First-principles data

According to r2SCAN, Sr2OsH6 [Fm-3m] has a net magnetic moment of 0.0 μB/atom. At the PBE level, SrAgGe (strontium silver germanide) [P6_3/mmc, #194] shows a formation energy of -0.4 eV/atom. According to VASP (PBE+U), Ba in a 30 nm thick Al6Ga14In16N36 layer has a level above the valence edge of 1.093 eV, a barrier to electron capture of 0.138 eV and a log10 of the SRH lifetime of -8.27 s. According to PBEsol barriers and modes in the five-frequency model, Cd-doped Cu (dilute limit, −0.8 GPa, 415 °C) (remark: positive pressure is hydrostatic tension) has a log10 of the solute's D in cm²/s of -16.48. At the r2SCAN+rVV10 level, the Li-Y-Os compound LiY2Os [Fm-3m, #225] shows a density of 7.55 g/cm³, an energy above competing phases of -2 meV/atom, a cohesive energy of 4.90 eV/atom and a states at Fermi level of 0.64 per eV per atom. At the r2SCAN level, ILa3O4 [P4/mmm, #123] shows a hole self-trapping energy of 0.55 eV and a depth of the self-trapped hole's level of 1.58 eV. At the the study of a defect in DD-RSH-CAM (on r2SCAN's structures) level, the H interstitial (H_i) in SrGa2S4 (strontium gallium sulfide) [Cccm, #66] shows a defect's acceptor level by DD-RSH-CAM, above the valence-band top of 3.03 eV, a defect's deepest level by DD-RSH-CAM, from the nearer band edge of 1.72 eV and a donor level below the conduction-band bottom, by DD-RSH-CAM of 1.72 eV. At the PBEsol level, Ga2In2As3Sb strained by +2.5% and capped with Ga2AsSb, cation layer first shows a size of the barrier's strain of 4.21 %. At the PBE level, the (111) surface of MgCd [Pmma] shows a work function of 3.9 eV. At the HSE06 level, Rb2Re3Se6 [C2/c] shows a calculated band gap of 1.9 eV. At the r2SCAN+rVV10 level, the (010) surface of RbSiN2H [Cmce] shows a surface energy of 0.3 J/m2. According to r2SCAN, a (0 0 1) slab of BaNi2Ge2 (barium nickel germanide) [I4/mmm, #139] (without spin polarization) has a work function of 1.3 eV. At the VASP (PBE-D3) level, C2H4 on the Ca site of Ca-doped MgO(001) at an applied strain of −2% shows a binding energy of 0.311 eV. At the PBE level, Lu3In5 [Cmcm] shows a formation energy of -0.4 eV/atom. At the r2SCAN level, ScOsSi (scandium osmium silicide) [Pnma, #62] shows a density of 9.08 g/cm³, an energy above competing phases of 55 meV/atom, a cohesive energy of 6.40 eV/atom and a states at Fermi level of 0.86 per eV per atom. At the r2SCAN level, Pr2Rh3Ge (praseodymium rhodium germanide) [R-3m, #166] shows a density of 9.79 g/cm³, an energy above competing phases of 4 meV/atom and a states at Fermi level of 0.52 per eV per atom. According to r2SCAN, AsNiSb (0 0 1) [Pbca, #61] has an adsorption energy of H by r2SCAN of 0.30 eV. According to r2SCAN+rVV10, the (001) surface of Ba8Ge8H3 [Pm] has a surface energy of 0.5 J/m2. According to HSE06, CdCl2 (cadmium chloride) [C2/m, #12] has a calculated least direct gap of 4.59 eV. Experiment gives CdCl2 (R-3m) a band gap of 6.4 eV (single crystal, near-normal-incidence reflectance). At the r2SCAN level, InSn2TaO8 [C2/m] shows a calculated band gap of 3.0 eV. According to r2SCAN+rVV10, the (111) surface of LaPt [Pm-3m] has a surface energy of 1.1 J/m2. At the HSE06 level, RaZnOS [Cmcm] shows a calculated least direct gap of 3.30 eV. At the r2SCAN level, the Ce-Rh compound CeRh3 [Pm-3m, #221] shows a density of 11.37 g/cm³, an energy above competing phases of -71 meV/atom, a cohesive energy of 5.73 eV/atom and a states at Fermi level of 0.78 per eV per atom. According to r2SCAN, O6P4 [I-43m, #217] has a density of 1.74 g/cm³, an energy above competing phases of 198 meV/atom and a cohesive energy of 4.64 eV/atom. Experiment gives P2O3 (monoclinic, P21/m) a density of 2.135 g/cm³. Experiment gives O6P4 (P21/m) a cohesive energy of 4393.7 kJ/mol (298 K).